Computed values

(0001) hexagonal NbSi₂ surface, 8.8 Å film by PBE => calculated energy gap 0.0 eV; vs expt.: bulk NbSi2 (P6222): band gap 0 eV (a metal, no gap)
C (R3̄m) by HSE03 => calculated energy gap 0.0 eV; vs expt.: C (diamond, Fd-3m): band gap 5.4 eV (300 K)
In2BP2As (I-4m2), (100) surface, 5.7 Å film by PBEsol => calculated energy gap 0.0 eV
β-GaSe, two-dimensional crystal, 2 layers by GLLB-SC => calculated energy gap 2.6 eV; vs expt.: GaSe (P63/mmc): band gap 3.5 eV (film, doped, 1 layer, 77 K, scanning tunnelling spectroscopy)
Mg-Zn compound Mg₂Zn (P6̄2m) by WC => calculated energy gap 0.0 eV
indium aluminum antimonide InAl₂Sb₃ (P3m1), (112̄0) facet, 4.5 Å film by LDA => calculated energy gap 1.4 eV
niobium carbide Nb₂C, (101̄0)-oriented slab, about 8 Å thick by WC => calculated energy gap 0.0 eV
(112̄0) GaBAsSb surface (R3m), 5.7 Å film by PBE+D3(BJ) => calculated energy gap 0.0 eV
Pd2GeSi (Pmn21) by PBE => calculated energy gap 0.0 eV
CsRbY₂Cd₂N₄ (P222) by optB88-vdW => calculated energy gap 0.3 eV
(100) Ga₂AlSbAs₂ surface (Imm2), 8.3 Å film by PBE+D3(BJ) => calculated energy gap 0.7 eV
SnSSe (I41md), (110) surface, 7.9 Å film by r2SCAN => calculated energy gap 1.0 eV; vs expt.: SnSSe (alloy, P-3m1): band gap 1.59 eV (nanostructure, diffuse reflectance)
Ba-Sn compound Ba₂Sn (Pnma), (010) facet, 5.7 Å film by PBE => calculated energy gap 0.0 eV
(101̄0) hexagonal diamond Si surface (P6₃/mmc), 6.7 Å film, hydrogen-capped by PBE0@PBE (remark: doubtful: differences from other cells or methods may come from unequal k-meshes, smearings or other settings) => calculated energy gap 2.4 eV; vs expt.: bulk Si (4-layer polytype, P63/mmc): band gap 1.2 eV (optical transmission)
Be₆P₂BiAs (Fmm2) by HSEsol => calculated energy gap 0.0 eV
InB₂N₃ (R3̄c), two-dimensional crystal, 3 layers by rev-vdW-DF2 => calculated energy gap 2.1 eV